Compound, Symmetry, Case, Method, Remark, Result, lab value
ordered GeAs0.5P0.5, -, atomically thin sheet, PBEsol, doubtful: it includes the strain energy of another functional's geometry, ΔE_mix vs. isostructural 2D GeP and 2D GeAs 3.138 meV/atom, -
GeSiO4, P21/c, "(001) surface, 4.7 Å film", PBEsol+D3, -, ionisation energy 8.10 eV, -
HgGaAlO4, R3m, "(11-20) surface, 4.7 Å film", PBEsol, -, computed lowest direct bandgap 1.852 eV, -
CoNiSi2, No. 4, "(001) surface, film thickness 4.4 Å", PW91, -, work function φ 4.63 eV, -
MoAlSi, No. 153, -, PBEsol, -, volume 14.1 Å³/atom, -
LiAg, No. 166, "Cu replacing Li (Cu_Li), 1 in every 16 substituted", PET-OMat-S (machine-learned potential), -, substitution energy E_sub 0.33 eV, -
Heusler Ni2MnSn, No. 225, -, PBE, -, ΔHf -0.16 eV/atom, "formation enthalpy -118.8 kJ/mol (298 K, direct reaction calorimetry)"
ordered W0.5Mo0.5S2, No. 187, "neutral interstitial S (S_i), 24 atoms per supercell, pure elements as reference", PBE, doubtful: it includes the strain energy of another functional's geometry, defect formation enthalpy ΔHf 3.07 eV, -
CuScAsCl, No. 160, "atomically thin sheet, thickness of 2 layers", PBE+D3(BJ), doubtful, work function φ 3.74 eV, -
In3P2Sb, Imm2, "(010) surface, 13.1 Å film", PBE, -, computed lowest direct bandgap 0.392 eV, -
Ca2PtZn, No. 38, -, PET-OMat-S (machine-learned potential), -, lowest Γ-point phonon frequency excluding acoustic modes (imaginary reported as negative) 86.57 cm⁻¹, -
titanium monosilicide, No. 65, "(010) surface, film thickness 18.8 Å", AM05, -, work function φ 3.60 eV, -
delafossite CuScO2, R-3m, "(10-10) surface, 4.6 Å film", PBE, -, work function φ 4.33 eV, -
ordered Na3OBr0.5Cl0.5, No. 225, "neutral antisite Br on the Cl sublattice (Br_Cl), 40-atom supercell", PBE+D3, -, computed maximum gap around the Fermi energy 2.072 eV; computed gap between the highest occupied and lowest unoccupied levels 2.072 eV, -
ordered CuGa0.5In0.5O2, No. 164, "neutral antisite Ga on the Cu sublattice (Ga_Cu), 32-atom supercell", PBEsol, -, computed maximum gap around the Fermi energy 0.203 eV; computed gap between the highest occupied and lowest unoccupied levels 0.203 eV, -
Ti2NbAl3, P-3m1, -, LDA (VWN), -, density of electronic states g(E) within roughly 0.2 eV on either side of the Fermi level 0.656 states/eV per atom, -
hafnium ditelluride, No. 164, "atomically thin sheet, 1 layer thick", PBE+D3(BJ), -, density of electronic states g(E) within roughly 0.2 eV on either side of the Fermi level 0.289 states/eV per atom, -
InGaAlP3, Cm, -, PBE, -, vL (polycrystal) 5.862 km/s; transverse acoustic velocity vT in polycrystalline form 3.354 km/s; Debye temperature from elastic constants 392.7 K, -
PtPd3Ge4, Pm, "neutral Ge-on-Pt antisite, 32-atom cell, from the pure elements", PBE, -, defect formation enthalpy ΔHf 2.33 eV, -
ordered InSe0.5S0.5, No. 31, -, MACE-MPA-0+D3(BJ) (machine-learned potential), without LO-TO splitting, highest Γ-point phonon frequency 288 cm⁻¹, -
Si3CGe2, I-4m2, "(100) surface, 9.1 Å film", PBEsol, -, surface energy per unit area 0.95 J/m², -
ordered In0.5Ga0.5Se, No. 164, -, LDA, -, G_Hill 16.13 GPa; VRH Young's modulus 41.04 GPa; elastic stiffness c11 83.19 GPa; elastic stiffness c12 25.23 GPa; elastic stiffness c13 11.76 GPa, -
Ta2NbN3, P-62m, -, PBEsol, -, volume 11.2 Å³/atom, -
β-tin Si, I41/amd, "neutral H interstitial, 32-atom cell, from the pure elements", r2SCAN, doubtful: it includes the strain energy of another functional's geometry, defect formation enthalpy ΔHf 0.81 eV, -